Simulation summary

ordered Ba0.5Sr0.5F2 (R-3m) by optB88-vdW -> calculated lowest direct bandgap 6.646 eV
ordered AlP0.25Sb0.25As0.5 (I-4), biaxial ε∥ = +2.4%, (110) plane by HSE06 -> calculated lowest direct bandgap 1.575 eV
ordered CdS0.8Se0.2 (Imm2) by PBE -> calculated lowest direct bandgap 1.116 eV
KNbS3 (R3m), +1.5% uniaxial deformation along [0001] by HSE06@PBE -> calculated lowest direct bandgap 2.496 eV
Li2ZnTiH8 (P-1), +1.5% uniaxial strain along [001] by PBE -> calculated lowest direct bandgap 1.257 eV
Al3As2Sb (I-4m2), +2% biaxial strain in the (001) plane by LDA -> calculated lowest direct bandgap 1.151 eV
ordered MgTe0.25Se0.75 (R3m) by HSE06 -> calculated lowest direct bandgap 2.371 eV
Al3B5N8 (Pmm2), under an applied pressure of 1.5 GPa by rev-vdW-DF2 -> calculated lowest direct bandgap 2.776 eV
zinc-blende InN by HSE06 -> calculated lowest direct bandgap 0.369 eV [experimental value: band gap 0.61 eV (zincblende, direct)]
CdSnF6 (R-3), +4.5% biaxial strain in the (0001) plane by PBE -> calculated lowest direct bandgap 3.820 eV
polar orthorhombic ZrO2, +2.25% uniaxial deformation along [001] by PBE0@PBE -> calculated lowest direct bandgap 6.640 eV [experimental value: unstrained ZrO2 (monoclinic, P21/c): smallest direct gap 5.3 eV (electron energy loss spectroscopy)]
MoO3-II (P21/m) by GW (G0W0 from PBE) -> calculated lowest direct bandgap 4.026 eV [experimental value: MoO3 (orthorhombic alpha-MoO3, Pnma): smallest direct gap 3.2 eV (nanostructure, diffuse reflectance spectroscopy)]